DFT results

At the DFT-PBEsol level, ScBi2AlO6 [R3] shows a calculated minimum direct band gap of 2.956 eV.
At the HSE06@PBE level, RbBe$_{2}$BO$_{3}$F$_{2}$ [R32] shows a calculated minimum direct band gap of 7.929 eV. In experiments on RbBe2BO3F2 (R32), the optical gap is 8.18 eV (UV absorption edge).